Calculated properties

## magnesium chromite in I4_1/amd
PBEsol0 results
calculated lowest direct band-gap energy E_dir: 5.165 eV
largest atomic spin magnetic moment: 2.443 μB
lab value: ordered moment 2.08 μB (for Cr, neutron diffraction); MgCr2O4 (Fd-3m): band gap 3.47 eV (nanostructure, UV-vis absorbance)

## Ge2CO2 in I-4m2
GW (G0W0 from PBE) results
calculated band gap: 2.66 eV